## erbium tantalum carbide (ErTa₄C₅) [R3̄m]
r2SCAN results
formation energy per atom: -0.70 eV per atom

## Mn₃GeC [Pm3̄m]
r2SCAN results
current spin polarisation (positive for majority spin): 0.0 %
smallest principal value of the plasma frequency tensor: 2.77 eV
intraband plasma frequency maximised over crystal directions: 2.77 eV
ρλ product: 17.1 10⁻¹⁶ Ω m²
resistivity × electron MFP, best axis: 17.1 10⁻¹⁶ Ω m²
highest ρλ among the transport axes: 17.1 10⁻¹⁶ Ω m²

## TaNbO₂I₄ [Cm]
r2SCAN+rVV10 results
min. optical phonon freq.: -63 cm^-1
maximum phonon frequency ω_max at Γ (with NAC): 715 cm^-1

## rock-salt silver monochloride [Fm3̄m]
r2SCAN results
theoretical density: 5.58 g/cc
energy above the lowest-energy combination of other phases: -160 meV/atom
cohesive energy: 2.73 eV per atom
experiment: density = 5.56 g/cm³ (single crystal, 293 K), cohesive energy = 127.5 kcal/mol, or 2.764 eV per atom (NaCl type)

## MgZn₂TeO₆ [R3]
r2SCAN results
average electron effective mass: 0.32 m0

## aluminum oxide bromide [Pmmn]
r2SCAN+D4 results
formation energy per atom: -2.37 eV per atom

## TaCoSb [F-43m]
r2SCAN results
theoretical density: 11.54 g/cc
energy above the lowest-energy combination of other phases: 214 meV/atom
cohesive energy: 5.16 eV per atom
density of states at the Fermi level: 0.95 per eV per atom

## lithium cobalt oxide (Li₂Co₃O₆) [C2/m]
r2SCAN+U results
calculated energy band gap: 1.63 eV

## thorium triselenide [P2₁/m]
r2SCAN+rVV10 results
remark: without LO-TO splitting
maximum zone-center phonon frequency (no LO-TO splitting): 288 cm^-1

## iridium ditelluride [P3̄m1]
PBE results
average volume per atom: 25.4 Å^3/atom
experiment: IrTe2 (C2): volume = 23.77 Å³/atom (100 K, diffraction)

## Zr2CdTe [Fm-3m]
PBEsol results
magnetic moment per atom: 0.00 μB/atom

## Lu2O2S [P-3m1]
the Bethe-Salpeter equation (on r2SCAN's bands) results
S1 exciton binding energy (BSE): 0.233 eV
offset above S1 of the lowest singlet exciton that is not optically dark: 0.000 meV